Computed values

r2SCAN gives Rh2GaAl in P4/mmm a volume of 13 Å³ per atom.

r2SCAN predicts that Li2CuAl in Fm-3m has a volume of 13 Å³ per atom.

r2SCAN gives SbF3 in Aea2 a volume of 16 Å³ per atom. In the lab, SbF3 (Ama2) shows a volume of 16.76 Å³/atom (diffraction).

r2SCAN gives AgInSe2 in R-3m a volume of 23 Å³ per atom. Measurements on AgInSe2 (I-42d) find a volume of 27.27 Å³/atom (diffraction).

PBE gives NaVWO6 in R3 a volume of 12 Å³ per atom.

r2SCAN predicts that ScCuBe in P-6m2 has a volume of 15 Å³ per atom.

r2SCAN gives Lu5Ge3 in P63/mcm a volume of 23 Å³ per atom.

r2SCAN predicts that CdS in Pm-3n has a volume of 31 Å³ per atom. Experiment gives CdS (F-43m) a volume of 24.81 Å³/atom (diffraction).

r2SCAN predicts that RuCuBe2 in Fm-3m has a volume of 10 Å³ per atom.

r2SCAN predicts that Mg2Pt in Pnma has a volume of 17 Å³ per atom.

r2SCAN gives Ge3SiS2F6 in P31m a volume of 17 Å³ per atom.

HSE06+D3 predicts that In3AsSe2S in Amm2 has a volume of 28 Å³ per atom.

r2SCAN gives ScBO3 in Cmc21 a volume of 11 Å³ per atom. Measurements on ScBO3 (R-3c) find a volume of 9.93 Å³/atom (diffraction).

r²SCAN+rVV10 gives CsTlBr2 in Amm2 a volume of 38 Å³ per atom.

r2SCAN gives zinc-blende GaN in F-43m a volume of 11 Å³ per atom. Experimentally, GaN (P63mc) has a volume of 11.52 Å³/atom (diffraction).

HSE06 gives AgBiP2S6 in R3 a volume of 26 Å³ per atom. As measured, AgBiP2S6 (P-1) has a volume of 21.67 Å³/atom (293 K, diffraction).

r2SCAN predicts that La3YI2O12Cl2 in P1 has a volume of 16 Å³ per atom.

r²SCAN+rVV10 predicts that NaSnCl3 in R3c has a volume of 28 Å³ per atom.

r2SCAN predicts that BaPdS2 in Cmcm has a volume of 26 Å³ per atom.

PBE predicts that Ba4CdGe6 in P-6m2 has a volume of 31 Å³ per atom.

r²SCAN+rVV10 gives La2H5 in P4/mmm a volume of 13 Å³ per atom.

r²SCAN+rVV10 gives NaInSiO4 in Pnma a volume of 12 Å³ per atom.

r2SCAN gives Y2ScIrC4 in Immm a volume of 13 Å³ per atom.

r2SCAN predicts that KV3O6(SeO3)(TeO3) in P63 has a volume of 14 Å³ per atom.